First-principles data

With r2SCAN+rVV10, we obtain for Rb2LiNbSe4 in Fddd an effective mass of electrons of 1.50 m_0.
With r2SCAN+rVV10, we obtain for Ca5CdSe6 in C2/m an effective mass of electrons of 0.39 m_0.
With r2SCAN, we obtain for antiferrodistortive SrTiO3 an effective mass of electrons of 0.71 m_0. Measurements on SrTiO3 (I4/mcm) find an electron mass of 1.5 m_e (single crystal, quantum oscillations).
Calculations on orthorhombic NbO(PO4) with r2SCAN yield an effective mass of electrons of 1.00 m_0.
With r2SCAN, we obtain for TiNbSbO6 in P-1 an effective mass of electrons of 3.30 m_0.
With r2SCAN+rVV10, we obtain for BaPb2O2Te in P21/m an effective mass of electrons of 0.50 m_0.
Calculations on Rb3Y2ScSe6 in C2/m with r2SCAN+rVV10 yield an effective mass of electrons of 0.63 m_0.
Calculations on FrAuPo in Pmma with r2SCAN+rVV10 yield an effective mass of electrons of 0.28 m_0.
Calculations on Mg2InWO6 in P1 with r2SCAN+U yield an effective mass of electrons of 1.30 m_0.
With r2SCAN+rVV10, we obtain for Cs2Ni3S4 in P63/mmc an effective mass of electrons of 1.30 m_0.
Calculations on K2MnI2Cl2 in C2/m with r2SCAN+U+rVV10 yield an effective mass of electrons of 2.70 m_0.
With r2SCAN, we obtain for Na8As2S in C2/m an effective mass of electrons of 0.15 m_0.
Calculations on BaThAs2 in R-3m with r2SCAN+rVV10 yield an effective mass of electrons of 0.28 m_0.
With r2SCAN+rVV10, we obtain for C4H5AgN2 in P21/c an effective mass of electrons of 2.00 m_0.
With r2SCAN+rVV10, we obtain for Tl5Br2F3 in C2/m an effective mass of electrons of 0.70 m_0.
Calculations on TiF4 in P21/c with r2SCAN+rVV10 yield an effective mass of electrons of 5.00 m_0.
Calculations on scheelite-type PbMoO4 with r2SCAN yield an effective mass of electrons of 1.20 m_0.
With r2SCAN+rVV10, we obtain for C16H20FeLiN in P-1 an effective mass of electrons of 12.00 m_0.
Calculations on BaTlInAs2 in C2/m with r2SCAN+rVV10 yield an effective mass of electrons of 0.54 m_0.
With r2SCAN+U+rVV10, we obtain for FeZrBr7 in Pc an effective mass of electrons of 33.00 m_0.
Calculations on WFeGe in F-43m with r2SCAN yield an effective mass of electrons of 0.20 m_0.
Calculations on RbSnPO4 in P21/m with r2SCAN yield an effective mass of electrons of 1.00 m_0.
Calculations on SrThBr6 in Pmma with r2SCAN+rVV10 yield an effective mass of electrons of 13.00 m_0.
With r2SCAN+U, we obtain for Ac2MnFeO6 in Cmmm an effective mass of electrons of 1.20 m_0.